DFT results

compound & space group & case & theory & atomic volume [Å³/atom] & measured \\
\hline
SrNiSO$_{6}$ & P312, #149 & +1% equibiaxial strain in (0001) & HSE06 hybrid DFT & 11.5 & - \\
InNbO4 & P2/c & +1% biaxial strain in the (001) plane & PET-MAD-S 1.6 (machine-learned potential) & 12.2 & unstrained InNbO4 (P2/c): volume = 11.96 Å³/atom (diffraction) \\
Ti2IrAl5 & C2/m & - & TM & 15.1 & - \\
CoPtIr2Ge2Si6 & Pm & -2% biaxial strain in the (001) plane & r2SCAN+SOC & 15.0 & - \\
RbMg$_{3}$CdP$_{3}$ & Pmm2, #25 & - & r2SCAN meta-GGA & 24.5 & - \\
Co5Pt4Ni & Pmmm & - & r2SCAN+rVV10 & 12.7 & - \\
cubic strontium chloride & - & - & vdW-DF3-opt1 & 27.4 & volume = 28.30 Å³/atom (diffraction) \\
ScCuS2 & R-3m & - & r2SCAN meta-GGA & 21.8 & ScCuS2 (P3m1): volume = 18.40 Å³/atom (diffraction) \\
TaIr & P4/nmm, #129 & - & DFT (PBEsol) & 16.2 & TaIr (Pmma): volume = 15.47 Å³/atom (diffraction) \\
CaBi$_{2}$ZrO$_{6}$ & R3, #146 & - & HSE06 hybrid DFT & 15.3 & - \\
Sc$_{4}$ZrO & C2/c, #15 & +4.5% [100] uniaxial strain & r2SCAN meta-GGA & 20.4 & - \\
ordered Ba$_{0.5}$Sr$_{0.5}$SnF$_{6}$ & R$\bar{3}$m, #166 & - & SevenNet-0 (machine-learned potential) & 15.1 & - \\